First-principles data

zinc-blende ZnSe [F-43m] by PET-MAD-S 1.6 (machine-learned potential) => aggregate compressional wave velocity V$_{P}$ 4.375 km/s, aggregate shear-wave velocity V$_{S}$ 2.397 km/s, Θ$_{D}$ (elastic) 280.8 K; vs measured: longitudinal speed of sound = 4.27 km/s (298 K), transverse speed of sound = 2.46 km/s, Debye temperature = 270 K (calorimetric, T to 0 limit, from fit to heat capacity data)
tiemannite (mercuric selenide) by CHGNet 0.3.0 (machine-learned potential) => aggregate compressional wave velocity V$_{P}$ 2.520 km/s, aggregate shear-wave velocity V$_{S}$ 0.533 km/s, Θ$_{D}$ (elastic) 57.85 K; vs measured: Debye temperature = 152 K (zinc blende, from elastic constants)
ordered Mo$_{0.5}$W$_{0.5}$FePt$_{2}$ [P4/mmm, #123], superlattice with 1/1 periodicity by DFT (LDA) => aggregate compressional wave velocity V$_{P}$ 5.244 km/s, aggregate shear-wave velocity V$_{S}$ 2.917 km/s, Θ$_{D}$ (elastic) 402.5 K
NbCoSi [F-43m, #216] by DFT-HSE06 => aggregate compressional wave velocity V$_{P}$ 7.417 km/s, aggregate shear-wave velocity V$_{S}$ 4.228 km/s, Θ$_{D}$ (elastic) 576.2 K
B1 lead(II) sulfide by DFT-r2SCAN => aggregate compressional wave velocity V$_{P}$ 3.680 km/s, aggregate shear-wave velocity V$_{S}$ 2.080 km/s, Θ$_{D}$ (elastic) 230.6 K; vs measured: longitudinal speed of sound = 3.649 km/s (295 K, Voigt-Reuss-Hill average of measured elastic constants), transverse speed of sound = 1.91 km/s (NaCl type), Debye temperature = 228 K
MgCoNiIn [F-43m, #216] by PET-OMat-S (machine-learned potential) => aggregate compressional wave velocity V$_{P}$ 4.862 km/s, aggregate shear-wave velocity V$_{S}$ 2.512 km/s, Θ$_{D}$ (elastic) 343.0 K
MgCu2-type ScAl$_{2}$ by SevenNet-0 (machine-learned potential) => aggregate compressional wave velocity V$_{P}$ 6.655 km/s, aggregate shear-wave velocity V$_{S}$ 3.272 km/s, Θ$_{D}$ (elastic) 415.9 K
zincblende cadmium selenide by CHGNet 0.3.0 (machine-learned potential) => aggregate compressional wave velocity V$_{P}$ 3.586 km/s, aggregate shear-wave velocity V$_{S}$ 1.602 km/s, Θ$_{D}$ (elastic) 173.4 K; vs measured: CdSe (P63mc): longitudinal speed of sound = 3.86 km/s (300 K), Debye temperature = 181 K; CdSe (hexagonal, class 6mm, P63mc): transverse speed of sound = 1540 m/s, or 1.54 km/s (piezoelectrically stiffened shear mode v4D)
FeCoRuGe [P3m1, #156], superlattice with 3/3 periodicity by DFT-r2SCAN => aggregate compressional wave velocity V$_{P}$ 6.107 km/s, aggregate shear-wave velocity V$_{S}$ 3.223 km/s, Θ$_{D}$ (elastic) 462.3 K
Zn$_{2}$C [Fm-3m, #225] by SevenNet-l3i5 (machine-learned potential) => aggregate compressional wave velocity V$_{P}$ 5.679 km/s, aggregate shear-wave velocity V$_{S}$ 3.075 km/s, Θ$_{D}$ (elastic) 455.8 K
ZrTiMn2Co2 [P-4m2], 2 + 2 superlattice by DFT-PBEsol => aggregate compressional wave velocity V$_{P}$ 5.992 km/s, aggregate shear-wave velocity V$_{S}$ 2.933 km/s, Θ$_{D}$ (elastic) 419.0 K
β-mercuric sulfide [F-43m, #216] by DFT-PBEsol => aggregate compressional wave velocity V$_{P}$ 3.279 km/s, aggregate shear-wave velocity V$_{S}$ 1.449 km/s, Θ$_{D}$ (elastic) 165.3 K; vs measured: HgS (cinnabar, P3121): longitudinal speed of sound = 2.4 km/s, transverse speed of sound = 1.27 km/s; HgS (phase not stated): Debye temperature = 152 K (calorimetric, extrapolated to 0 K)